CaSc2O4 (Pnma): theory against experiment

Volume: calculated: r2SCAN0 11.61 Å³/atom; PET-MAD-S 1.6 (machine-learned potential) 11.74 Å³/atom; PBEsol 11.54 Å³/atom; HSE06 11.73 Å³/atom; PET-OMAD-S (machine-learned potential) 11.55 Å³/atom; PET-OMat-S (machine-learned potential) 12.04 Å³/atom; r2SCAN 11.74 Å³/atom; r2SCAN+rVV10 11.63 Å³/atom; rigid-ion Morse (force field) 11.84 Å³/atom; SCAN 11.66 Å³/atom | measured: 11.80 Å³/atom (diffraction); 12.20 Å³/atom (diffraction)
Density: calculated: HSE06 3.92 g/cm³; SCAN 3.95 g/cm³; r2SCAN+rVV10 3.96 g/cm³; r2SCAN 3.92 g/cm³; r2SCAN0 3.96 g/cm³ | measured: 3.89 g/cm³